DFT results

Crystal, Space group, Case, Theory, Remark, Result, observed
Si4Ge3Sn, "Pm, no. 6", (001)-plane biaxial strain: +1%, DFT (PBEsol), doubtful: the gap is so narrow that the bands may be crossed or inverted, computed smallest direct gap 0.119 eV, -
Sb2AlP3, "P3m1, no. 156", -, DFT (PBEsol), -, formation energy 0.1 eV/atom, -
AlB2, P6/mmm, -, DFT (PBEsol), -, density of states within about 0.2 eV of the Fermi level 0.124 states/eV per atom, -
Al5In3P2Bi2Sb4, Cm, -, r2SCAN meta-GGA, -, computed band gap 0.2 eV, -
TiPdSi2, Pmn21, +1% uniaxial strain along [001], DFT (PBEsol), -, "density of states within about 0.2 eV of the Fermi level 0.418 states/eV per atom; energy relative to the unstrained cell 0.846 meV/atom; uniaxial stress, positive in tension 2.032 GPa", -
ellisite (Tl3AsS3), "R3m, no. 160", -, rSCAN, -, hole mass (harmonic mean over directions) 0.897 m_e, -
Y2InN3, "P-3m1, no. 164", -, GW (G₀W₀@PBE), -, computed smallest direct gap 2.656 eV, -
MoSe2, -, "sheet, -0.5% biaxial strain in its plane", DFT (PBEsol), -, mean distance to the nearest neighbour 2.512 Å; height between the outermost atoms 3.341 Å; shortest distance from Se to its first shell of neighbours 2.512 Å; longest distance from Se to its first shell of neighbours 2.512 Å, -
Mo4S3Se4Te, Pm, -, PET-OMAD-S+D3(BJ) (machine-learned potential), -, formation energy -0.8 eV/atom, -
SnSi5C6, Cm, +1.5% uniaxial strain along [001], DFT (PBE), -, volume 12 Å³/atom, -
IrLi3N, Pm-3m, -, SevenNet-0 (machine-learned potential), without LO-TO splitting, highest zone-center phonon frequency 806 cm-1, -
GaAl2P3, "P3m1, no. 156", -, DFT (PBEsol), -, hole mass (harmonic mean over directions) 0.285 m_e, -
Ba2TiZrO6, "P4/mmm, no. 123", -1% axial strain in the [100] direction, DFT (PBEsol), -, computed band gap 2.2 eV, "unstrained Ba2TiZrO6 (alloy, Pm-3m): band gap 3.3 eV (diffuse reflectance)"
Sn2ZrTiO6, "Pmm2, no. 25", -, DFT (PBEsol), -, volume 14 Å³/atom, -
In2GeHfO7, "Cm, no. 8", -, DFT (PBEsol), -, mean electron effective mass 0.37 m_e, -
MoTi2N3, "P-3m1, no. 164", -, SCAN, -, density of states within about 0.2 eV of the Fermi level 0.485 states/eV per atom, -